Computed values

* Hf6In2N (Fm-3m), neutral In vacancy, 36-atom cell: HSE density of states within about 0.4 eV of the Fermi level 0.691 states/eV per atom
* NbTi2Te6 (C2/m), sheet, 1 layer: r²SCAN+D3(BJ) work function 4.77 eV
* trigonal Nb$_{2}$FeBa$_{3}$O$_{9}$ (#164), molybdenum on the niobium site (Mo$_{\mathrm{Nb}}$), 1 in every 6 substituted: r²SCAN (remark: doubtful) density of states within about 0.4 eV of the Fermi level 0.136 states/eV per atom, spin polarisation near the Fermi level -99.40 %, net spin moment of the cell 11 μB, largest spin moment on one atom 3.769 μB
* monoclinic NbZr$_{5}$C$_{6}$ (#12), nitrogen on the carbon site (N$_{\mathrm{C}}$) (site 2 of 2), 1 in every 18 substituted: GGA-PBEsol substitution energy -2.04 eV
* monoclinic La$_{6}$As$_{2}$SeS$_{3}$ (#12), neutral lanthanum vacancy (V$_{\mathrm{La}}$) (next to 2 As, 3 S and 1 Se), supercell of 36 atoms: r²SCAN+SOC density of states within about 0.4 eV of the Fermi level 0.379 states/eV per atom
* BiCu, germanium on the bismuth site (Ge$_{\mathrm{Bi}}$) (11-fold site) in a sheet, 1 in every 16 substituted: r²SCAN density of states within about 0.4 eV of the Fermi level 0.314 states/eV per atom
* trigonal Rb$_{2}$FrBr$_{3}$ (#164), (10$\bar{1}$0) surface plane, 8.6 Å thick film: GGA-PBEsol calculated band gap 3.04 eV
* orthorhombic AgS$_{2}$TaO$_{7}$ (#63): MACE-MPA-0+D3(BJ) (machine-learned potential) formation energy -1.70 eV/atom
* orthorhombic NiCu$_{3}$Ru$_{2}$W$_{2}$ (#69): GAM density of states within about 0.4 eV of the Fermi level 0.776 states/eV per atom
* Ba2Ti2O5 (P4/mmm), Hf substituting for Ti, 1 in 8: PBEsol+DMFT largest lasting moment of a d shell in the paramagnet 0.609 μB, largest instantaneous moment of a d shell 1.506 μB
* orthorhombic Ni$_{7}$Pt$_{2}$FeMn$_{2}$ (#65), neutral antisite iron on the platinum sublattice (Fe$_{\mathrm{Pt}}$), 24-atom cell, μ$_{i}$ = μ$_{i}$(pure element): PET-OMat-S (machine-learned potential) formation energy 0.80 eV
* orthorhombic NbTe$_{5}$ (#63): rVV10 (remark: without LO-TO splitting) highest zone-center phonon frequency 226 cm-1
* monoclinic Sn$_{2}$Ni$_{3}$Cu$_{2}$ (#8), (010) surface plane, 3.9 Å thick film: HSE calculated band gap 0.00 eV
* orthorhombic CdGeN$_{2}$ (cadmium germanium nitride) (#33), (010) surface plane, 3.4 Å thick film: HSEsol+SOC ionization energy 6.24 eV
* triclinic BiLa$_{4}$Sb$_{2}$Te (#2): PET-OMat-S (machine-learned potential) elastic Debye temperature 200.1 K
* orthorhombic Ga$_{2}$CoZr (#63): r²SCAN+rVV10 density of states within about 0.4 eV of the Fermi level 0.541 states/eV per atom
* AlInPd$_{2}$, (110) film, thickness ~9 Å, Hf replacing the outermost Al atoms: GGA-PBEsol mean distance to the nearest neighbour 2.642 Å, height between the outermost atoms 7.172 Å, distance from a replaced site to the nearest atom of the rest of the film 2.693 Å
* tetragonal TaScBa$_{2}$O$_{6}$ (#123), neutral antisite scandium on the tantalum sublattice (Sc$_{\mathrm{Ta}}$), supercell of 40 atoms: GGA-PBEsol (remark: doubtful: the moment doesn't fit the electron count, so bands are partly filled on this k-mesh) calculated widest gap near the Fermi level 3.127 eV, calculated gap between filled and empty levels 0.000 eV; vs lab value: undoped TaScBa2O6 (Fm-3m): band gap = 4.66 eV (powder, diffuse reflectance)
* B2 GaCo, iron on the cobalt site (Fe$_{\mathrm{Co}}$), 1 in every 16 substituted: r²SCAN density of states within about 0.4 eV of the Fermi level 0.508 states/eV per atom
* Fe2Ni3Cu (P4/mmm), (110) surface, 3.5 Å film: PBEsol+SOC work function 4.73 eV
* ErFe2Si2 (I4/mmm): r²SCAN net magnetic moment 0.91 μB/atom
* ilmenite-type calcium stannate, cobalt on the calcium site (Co$_{\mathrm{Ca}}$), 1 in every 8 substituted: r²SCAN+rVV10 net spin moment of the cell 3 μB, largest spin moment on one atom 2.638 μB
* orthorhombic AuRhLa$_{3}$ (#63): PET-MAD-S 1.6 (machine-learned potential) formation energy -0.75 eV/atom
* Pt5Se4 (P21/c): HSE density of states within about 0.4 eV of the Fermi level 0.247 states/eV per atom